First-principles data

[revPBE+D3] CdI2-type I2Mn (remark: D3 may have made this false; in its own antiferromagnetic order): net spin moment = 0.0 Bohr magnetons per atom
[B3LYP] rhombohedral AlLaO3: a-axis length = 5.412 Å, unit-cell edge length c = 13.195 Å [expt.: a = 3.788 Å (pseudocubic, single crystal, pseudocubic cell)]
[revPBE] FeLiO4P (Pnma) (remark: in its own antiferromagnetic order): net spin moment = 0.0 Bohr magnetons per atom [expt.: saturation moment per atom 0.6286 μB (orthorhombic olivine, single crystal, in a saturating field, 5 K, pulsed-field magnetization)]
[vdW-DF3-opt2] O2U (Fm-3m): a-axis length = 5.391 Å [expt.: a = 5.46 Å (cubic)]
[BLYP] C15 Fe2Zr (Fd-3m): incompressibility = 139 GPa [expt.: bulk modulus 148.2 GPa (C15, 0.9% porosity, ultrasonic velocities)]
[DFT-PBE] AlN3Ti4 (P6_3/mmc) (remark: the same as without the splitting, since it is a metal in PBE): highest phonon frequency as q → 0 including the nonanalytic term = 595 cm-1
[PBEsol, harmonic, on the crystal relaxed again in that] Ruddlesden-Popper O4Sr2Ti (I4/mmm): highest phonon frequency as q → 0 including the nonanalytic term = 724 cm-1
[B3LYP] BaO9Te4 (C2/c): theoretical energy band gap = 4.7 eV
[revPBE+D3] bcc Fe: net spin moment = 2.1 Bohr magnetons per atom [expt.: saturation moment per atom 2.22 μB (magnetization)]
[optB88-vdW] W5B21 (P63/m): a-axis length = 8.992 Å, unit-cell edge length c = 6.400 Å
[vdW-DF-cx] hauerite (MnS2) (Pa-3): a-axis length = 5.468 Å [expt.: a = 6.108 Å (C2 (pyrite type), diffraction)]
[revPBE] BiCdO2Cl (P21/m) (remark: it relaxed far from the starting structure): a-axis length = 6.766 Å, cell length b = 4.302 Å, unit-cell edge length c = 7.736 Å, lattice angle β = 90.11 deg [expt.: a = 7.588, b = 4.14, c = 6.059 Å (293 K, powder X-ray diffraction, on the paper's own axes)]
[DFT-PBE] BIn2O12P3 (P6_3/m): volume per atom = 13 Å3/atom [expt.: volume 12.42 Å³/atom (293 K, diffraction)]
[DFT (r2SCAN)] zircon-type LuO4V (I4_1/amd): E_form = -3.3 eV atom⁻¹
[r2SCAN-L] Se5Th2 (Pbcn): a-axis length = 8.037 Å, cell length b = 10.726 Å, unit-cell edge length c = 8.044 Å [expt.: a = 7.922, b = 10.716, c = 7.938 Å (diffraction, on the paper's own axes)]
[B3LYP] Cs2HfF6 (P-3m1) (remark: the highest of several in any direction): ωLO(Γ) = 518 cm-1